With HSE06, we obtain for YCrWO6 (P312) a calculated direct gap E_g^dir of 3.93 eV and a calculated band gap with SOC of 3.74 eV.
Calculations on berndtite (tin(IV) sulfide) (P-3m1, #164) with HSE06+D3 yield a calculated direct gap E_g^dir of 2.84 eV, a calculated band gap with SOC of 2.19 eV, a calculated density of 4.65 g cm⁻³ and a decomposition energy ΔE_d (compound minus competing phases) of -81 meV atom⁻¹. As measured, it has a smallest direct gap of 2.88 eV (CdI2 type (C6), direct transition, optical absorption), a band gap of 2.1 eV (berndtite) and a density of 4.5 g/cm³ (288 to 298 K).
With HSE06, we obtain for Y3NTe3 (P21/c, #14) a calculated direct gap E_g^dir of 1.82 eV.
With HSE06, we obtain for Cs2LiTaO4 (Cmc21, #36) a calculated direct gap E_g^dir of 5.61 eV, a calculated band gap with SOC of 5.60 eV, a calculated density of 5.13 g cm⁻³ and a decomposition energy ΔE_d (compound minus competing phases) of 2 meV atom⁻¹.
With HSE06, we obtain for AlNOF4 (Cmcm, #63) a calculated direct gap E_g^dir of 4.55 eV.
Calculations on Be2Si5H10 (P-1, #2) with HSE06 yield a calculated direct gap E_g^dir of 3.42 eV.
Calculations on Ag6MoSiO8 (I41/amd, #141) with HSE06 yield a calculated direct gap E_g^dir of 0.70 eV.
Calculations on BaLaNiNbO6 (P21/m, #11) with r²SCAN+U yield a calculated direct gap E_g^dir of 2.71 eV and a calculated band gap with SOC of 2.70 eV.
Calculations on Nd2Cr3O12 (Pba2, #32) with r²SCAN+U (remark: 4f levels left out) yield a calculated direct gap E_g^dir of 2.53 eV.
With HSE06, we obtain for Tl8Cd3Zn9Te16 (P2) a calculated direct gap E_g^dir of 1.30 eV.
Calculations on Ca2MgTe3 (P2/m) with r²SCAN+rVV10 yield a calculated direct gap E_g^dir of 2.15 eV.
Calculations on CaGe3Se4 (P1, #1) with B3LYP yield a calculated direct gap E_g^dir of 2.52 eV, a calculated band gap with SOC of 2.12 eV, a calculated density of 4.38 g cm⁻³ and a decomposition energy ΔE_d (compound minus competing phases) of 78 meV atom⁻¹.
Calculations on Ba3CdCo2O6 (Pnma, #62) with r²SCAN+U yield a calculated direct gap E_g^dir of 2.26 eV and a calculated band gap with SOC of 2.26 eV.
Calculations on BePtS2 (P42/mmc, #131) with HSE06 yield a calculated direct gap E_g^dir of 2.56 eV.
With HSE06, we obtain for Mg2ZnAs2 (I41/acd, #142) a calculated direct gap E_g^dir of 1.58 eV.
Calculations on PdSi3P4 (I-42m, #121) with HSE06 yield a calculated direct gap E_g^dir of 1.25 eV.
With HSE06, we obtain for lanthanum orthotantalate (P21/c, #14) a calculated direct gap E_g^dir of 5.55 eV.
With HSE06, we obtain for AcBr2F (R3m, #160) a calculated direct gap E_g^dir of 5.60 eV.
Calculations on PtTiO4 (Pnma) with HSE06 yield a calculated direct gap E_g^dir of 3.18 eV.
With HSE06, we obtain for osmium disilicide (Cmce, #64) a calculated direct gap E_g^dir of 1.56 eV.
Calculations on K5AlO4 (Pca21) with HSE06 yield a calculated direct gap E_g^dir of 3.77 eV.
Calculations on CuNi4O8 (Cm, #8) with r²SCAN+U yield a calculated direct gap E_g^dir of 0.58 eV.
With HSE06, we obtain for Ba3Al3N5 (P213) a calculated direct gap E_g^dir of 1.99 eV and a calculated band gap with SOC of 1.95 eV.
With r²SCAN+U, we obtain for strontium ferrate(VI) (I41/a, #88) a calculated direct gap E_g^dir of 1.72 eV.
Calculations on Rb2PtSe2 (Immm, #71) with HSE06 yield a calculated direct gap E_g^dir of 2.68 eV.
Calculations on MgAs2Te2Se2 (R-3m, #166) with HSE06 yield a calculated direct gap E_g^dir of 1.07 eV.
Calculations on trigonal GST-124 with HSE06 yield a calculated direct gap E_g^dir of 0.81 eV.
Calculations on ScTi2Co2Sb3 (Pmn21) with HSE06 yield a calculated direct gap E_g^dir of 0.29 eV.
With HSE06, we obtain for SiAsTe3 (R-3, #148) a calculated direct gap E_g^dir of 1.98 eV, a calculated density of 4.59 g cm⁻³ and a decomposition energy ΔE_d (compound minus competing phases) of 19 meV atom⁻¹.
Calculations on spinel magnesium thioaluminate with HSE06 yield a calculated direct gap E_g^dir of 3.54 eV. As measured, MgAl2S4 (Pnma) has a band gap of 4.14 eV (single crystal, 300 K, optical energy gap).
Calculations on C10H17 (P-1, #2) with HSE06+D3 yield a calculated direct gap E_g^dir of 3.74 eV and a decomposition energy ΔE_d (compound minus competing phases) of 77 meV atom⁻¹.
Calculations on Rb3Ba2W2O8(AsO4) (P21, #4) with r²SCAN0 yield a calculated direct gap E_g^dir of 6.33 eV and a calculated density of 4.64 g cm⁻³.